V_{Cs}⁰ in CsCrTe2 [R3m] (28-atom supercell, referenced to the pure elements) was studied in DFT (LDA) (remark: doubtful: it includes the strain energy of another functional's geometry), where its formation energy equals 2.1 eV.

Se_{Te} in Pt2Bi3Te [P-3] (site fraction 1/6) was studied in DFT-r2SCAN, where its ΔE_sub equals 0.1 eV.

Within DFT-r2SCAN, anatase (TiO2) is found to have an atomic volume of 11 Å³/atom. When TiO2 (I41/amd) is measured, the volume is 11.35 Å³/atom (298 K, diffraction).

Within AM05, V_{Sn}⁰ (next to 6 Te) in Sn3Ge3STe5 [P1] (supercell size: 24 atoms) is found to have a calculated largest energy gap near the Fermi level of 0.411 eV and a calculated energy gap between occupied and unoccupied states of 0.000 eV.

Rh_{Pt}⁰ (site 5 of 5) in WRhPt14 [P4/mmm] (32-atom supercell, referenced to the pure elements) was studied in DFT-PBEsol, where its formation energy equals 0.0 eV.

Within DFT-r2SCAN, CdHg2Zn2Te5 [I-4m2] is found to have a calculated minimum direct band gap of 0.523 eV.

Bi_{Sn} (site 1 of 3) in ordered Sn0.1875Si0.3125Ge0.5 [Pm] (site fraction 1/6) was studied in DFT-PBEsol, where its mean density of states in a window of roughly ±0.4 eV centred on EF equals 0.175 states/eV per atom.

V_{Mg}⁰ in Rb2MgCl2Br2 [I4/mmm] (35-atom supercell, referenced to the pure elements) was studied in DFT-PBEsol, where its formation energy equals 7.1 eV.

The (001) surface of GaAl4N5 [Immm] (14.4 Å film) was studied in DFT-r2SCAN, where its electron affinity (EA) equals 3.2 eV.

Within HISS, Nb2CuAl3 [P63/mmc] is found to have a calculated energy band gap of 0.0 eV.

Within DFT-PBEsol, the (100) surface plane of MgTiO3 [P-1] (slab thickness = 20.1 Å) is found to have an ionisation energy of 5.6 eV.

Sb_{Hf}⁰ (3-fold site) in Hf3C2Sb [P63/mmc] (supercell size: 48 atoms) was studied in BLYP, where its mean density of states in a window of roughly ±0.4 eV centred on EF equals 0.353 states/eV per atom.